DFT results

According to PBE+D3(BJ), Al2B2N2AsP [P-6m2] has a lattice constant a of 3.206 Å, a lattice constant c of 13.04 Å, a density of 2.997 g/cm³, a mean distance to the nearest neighbour of 1.851 Å, a shortest distance from As to its first shell of neighbours of 1.851 Å and a longest distance from As to its first shell of neighbours of 1.851 Å. According to r2SCAN meta-GGA, VNb2TaO8 [Cmm2] (-1% biaxial strain in the (001) plane) has a lattice constant a of 6.634 Å, a lattice constant b of 6.695 Å, a lattice constant c of 6.185 Å, a density of 6.597 g/cm³, a mean distance to the nearest neighbour of 1.987 Å and a shortest distance from V to its first shell of neighbours of 2.007 Å. According to DFT (PBEsol), tetragonal Ge1 Sc2 Se2 Te2 [I-4m2] (pressurized to 3 GPa) has a lattice constant a of 5.506 Å, a lattice constant c of 11.22 Å, a density of 5.619 g/cm³, a mean distance to the nearest neighbour of 2.739 Å, a shortest distance from Sc to its first shell of neighbours of 2.719 Å and a longest distance from Sc to its first shell of neighbours of 2.780 Å. According to PBE+U, tetragonal Cs1 F5 Fe1 Rb2 [P4/mbm] has a lattice constant a of 7.700 Å and a lattice constant c of 6.592 Å. According to DFT (PBE), orthorhombic Ge3 N8 Si3 [Imm2] (-3% uniaxial deformation along [100]) has a lattice constant a of 5.514 Å, a lattice constant b of 5.696 Å, a lattice constant c of 8.151 Å, a density of 5.373 g/cm³, a mean distance to the nearest neighbour of 1.856 Å and a shortest distance from Ge to its first shell of neighbours of 1.850 Å. According to DFT (PBE), a two-dimensional crystal of As has a lattice constant a of 3.685 Å, a lattice constant b of 4.769 Å, a mean distance to the nearest neighbour of 2.495 Å and a height between the outermost atoms of 2.400 Å. At the DFT-LDA level, tausonite (SrTiO3) shows a lattice constant a of 3.862 Å, a density of 5.291 g/cm³, a mean distance to the nearest neighbour of 2.091 Å, a shortest distance from O to its first shell of neighbours of 1.931 Å and a longest distance from O to its first shell of neighbours of 1.931 Å. In experiments on SrTiO3 (Pm-3m), a = 3.905 Å and the density is 5.122 g/cm³ (293 K). At the DFT (PBE) level, tetragonal O8 Si1 Ti1 Zr2 [I-4m2] (ε_biax = +2% in the (001) plane) shows a lattice constant a of 6.905 Å, a lattice constant c of 6.148 Å, a density of 4.378 g/cm³, a mean distance to the nearest neighbour of 1.810 Å, a shortest distance from O to its first shell of neighbours of 1.655 Å and a longest distance from O to its first shell of neighbours of 1.808 Å. According to PBE+D3(BJ), Hf2ZrSe3Te3 [P3m1] (-0.5% biaxial strain in the (0001) plane) has a lattice constant a of 3.781 Å, a lattice constant c of 19.16 Å, a density of 7.477 g/cm³, a mean distance to the nearest neighbour of 2.737 Å, a shortest distance from Te to its first shell of neighbours of 2.879 Å and a longest distance from Te to its first shell of neighbours of 2.899 Å. At the r2SCAN meta-GGA level, rhombohedral Pb1 Se2 Zn1 [R-3m] (pressurized to 1 GPa) shows a lattice constant a of 4.003 Å, a lattice constant c of 20.20 Å, a density of 7.649 g/cm³, a mean distance to the nearest neighbour of 2.785 Å and a mean distance from the Zn site to its 6 nearest neighbours of 2.700 Å. According to DFT (PBE), tetragonal C1 Nb2 Si1 [P4/mmm] (ε_biax = -1% in the (001) plane) has a lattice constant a of 3.386 Å, a lattice constant c of 4.865 Å, a density of 6.726 g/cm³, a mean distance to the nearest neighbour of 2.394 Å, a shortest distance from Nb to its first shell of neighbours of 2.394 Å and a longest distance from Nb to its first shell of neighbours of 2.432 Å. At the DFT (PBEsol) level, monoclinic Ge7 Si5 [Cm] shows a lattice constant a of 14.64 Å, a lattice constant b of 3.933 Å, a lattice constant c of 9.393 Å, a density of 4.146 g/cm³, a mean distance to the nearest neighbour of 2.391 Å and a β of the conventional cell of 106.0 °. At the DFT (PBEsol) level, ilmenite-type MnGeO3 [R-3] (ε_biax = +1.6% in the (0001) plane) shows a lattice constant a of 5.090 Å, a lattice constant c of 14.11 Å, a density of 5.525 g/cm³, a mean distance to the nearest neighbour of 1.934 Å, a shortest distance from Ge to its first shell of neighbours of 1.898 Å and a longest distance from Ge to its first shell of neighbours of 1.966 Å. In the lab, unstrained MnGeO3 (R-3) shows a = 5.015, c = 14.324 Å (X-ray diffraction). In the lab, unstrained MnGeO3 (orthopyroxene (enstatite type), Pbca) shows a density of 4.777 g/cm³ (X-ray lattice constants). According to DFT (PBE), tetragonal perovskite BaTiO3 has a lattice constant a of 3.985 Å, a lattice constant c of 4.203 Å, a density of 5.801 g/cm³, a mean distance to the nearest neighbour of 2.086 Å, a shortest distance from Ba to its first shell of neighbours of 2.802 Å and a longest distance from Ba to its first shell of neighbours of 2.992 Å. As measured, it has a = 3.994 Å (perovskite) and a density of 6000 kg/m³ (tetragonal). At the PBE+U level, Ca4Cr6CoO16 [I-4m2] shows a lattice constant a of 9.141 Å and a lattice constant c of 9.854 Å. According to PBE+U, trigonal Ba3 Ge5 Ni1 O14 [P321] has a lattice constant a of 8.576 Å and a lattice constant c of 5.359 Å. At the DFT (PBEsol) level, nickeline (NiAs) [P63/mmc] (ε_biax = -1% in the (0001) plane) shows a lattice constant a of 3.565 Å, a lattice constant c of 5.000 Å, a density of 8.065 g/cm³, a mean distance to the nearest neighbour of 2.408 Å, a shortest distance from As to its first shell of neighbours of 2.408 Å and a longest distance from As to its first shell of neighbours of 2.408 Å. Experiment gives unstrained NiAs (NiAs type, P63/mmc) a = 3.61, c = 5.02 Å. Experiment gives unstrained NiAs (nickeline, P63/mmc) a density of 7.8 g/cm³ (printed as specific gravity). At the DFT (PBE) level, KZnP [P63/mmc] shows a lattice constant a of 4.094 Å, a lattice constant c of 10.22 Å, a density of 3.032 g/cm³, a mean distance to the nearest neighbour of 2.736 Å, a shortest distance from K to its first shell of neighbours of 3.481 Å and a longest distance from K to its first shell of neighbours of 3.481 Å. In experiments on KZnP (P63/mmc), a = 4.09, c = 10.14 Å (diffraction). According to DFT-LDA, orthorhombic F3 Fe1 Li1 [Cmc21] has a lattice constant a of 2.717 Å, a lattice constant b of 14.81 Å, a lattice constant c of 4.845 Å, a density of 4.080 g/cm³, a mean distance to the nearest neighbour of 1.914 Å and a shortest distance from F to its first shell of neighbours of 1.858 Å. At the rev-vdW-DF2 level, ScAuH2F2 [R3m] shows a lattice constant a of 3.311 Å, a lattice constant c of 25.77 Å, a density of 5.741 g/cm³ and a mean distance to the nearest neighbour of 1.932 Å. According to PBE+D3(BJ), monoclinic Mo1 Te8 W3 [Pm] (pressurized to 4 GPa) has a lattice constant a of 6.224 Å, a lattice constant b of 3.446 Å, a lattice constant c of 12.90 Å, a density of 10.01 g/cm³, a mean distance to the nearest neighbour of 2.720 Å and a shortest distance from W to its first shell of neighbours of 2.695 Å. At the DFT (PBE) level, monoclinic Al2 As3 Bi1 Ga2 [Pm] shows a lattice constant a of 7.247 Å, a lattice constant b of 4.182 Å, a lattice constant c of 7.265 Å, a density of 5.018 g/cm³, a mean distance to the nearest neighbour of 2.522 Å and a β of the conventional cell of 109.5 °. According to DFT (PBEsol), wurtzite CdO (ε_biax = +2% in the (11-20) plane) has a lattice constant a of 3.668 Å, a lattice constant c of 5.799 Å, a density of 6.472 g/cm³, a mean distance to the nearest neighbour of 2.198 Å, a shortest distance from Cd to its first shell of neighbours of 2.198 Å and a longest distance from Cd to its first shell of neighbours of 2.218 Å. Experiment gives unstrained CdO (Fm-3m) a density of 8.238 g/cm³. According to DFT (PBE), Ba2NF [P-3m1] (+1.5% biaxial strain in the (0001) plane) has a lattice constant a of 3.975 Å, a lattice constant c of 6.919 Å, a density of 5.396 g/cm³, a mean distance to the nearest neighbour of 2.820 Å, a shortest distance from F to its first shell of neighbours of 2.994 Å and a longest distance from F to its first shell of neighbours of 2.994 Å.